First-principles data

crystal	space group	system	method	remark	result	lab value
Ag1 As1 O3	R-3	-	GW (G0W0@r2SCAN)	-	calculated min. direct gap 2.293 eV	-
Cl1 La1 Li1 N1	R3m	-	PBEsol	-	incompressibility 48 GPa	-
In1 Ni1 Ti1	P-62m	-	PBEsol	-	atomic volume 15.5 Å^3/atom	-
Hf3 N3 Ta1	R3m	same cell size and shape as Hf3ZrN3	r2SCAN+D3(BJ)-ATM	-	electronic density of states near the Fermi level (within about 0.2 eV) 0.377 states/eV per atom	-
Cd1 Mg2 O4 Zn1	R-3m	pressure: 5 GPa	LDA	-	atomic volume 9.7 Å^3/atom	-
YLuV2Se8	I-4	+0.75% biaxial strain in the (001) plane	HSE06	-	calculated VBM–CBM gap 0.88 eV	-
Br1 F2 Na1	P63/mmc	-0.5% [0001] uniaxial strain	rSCAN	-	atomic volume 17.7 Å^3/atom	-
Mo4 S1 Se5 Te2	P1	-	MACE-MPA-0+D3(BJ) (machine-learned potential)	-	softest optical mode frequency at q = 0 (negative if unstable) 48.17 cm⁻¹	-
ZnSe (zinc selenide)	P42/mnm	-	r2SCAN	-	energy difference ΔE with respect to the zincblende phase 53.17 meV atom⁻¹	-
Cu1 In1 Sn2	P4/mmm	-	LDA	-	heat of formation 0.22 eV per atom	-
PdSO4	C2/c	-	PBEsol	without LO-TO splitting	ω_max(Γ) 1084 cm⁻¹	-
F6 Ga1 Nb1	R-3	-	r2SCAN	-	heat of formation -2.93 eV per atom	-
YZnIn5	P4/mmm	-	r2SCAN	-	ρ_calc 7.117 g/cm^3; average nearest-neighbor distance ⟨d_NN⟩ 2.953 Å; a 4.702 Å; c lattice constant 7.687 Å; Zn-site bond length averaged over the 8 nearest neighbours 2.825 Å	-
Cd2 Cl7 Na3	I4/mmm	-	LC-ωPBE	-	calculated min. direct gap 9.601 eV	-
wurtzite gallium nitride	P63mc	(10-10) plane strained biaxially by +3%	Tersoff (force field)	without LO-TO splitting	ω_max(Γ) 754 cm⁻¹	unstrained GaN (P63mc): highest zone-centre phonon = 692 cm⁻¹ (300 K, inelastic x-ray scattering)
ordered CdS0.25Te0.75	P3m1	-	r2SCAN	without LO-TO splitting	ω_max(Γ) 267 cm⁻¹	-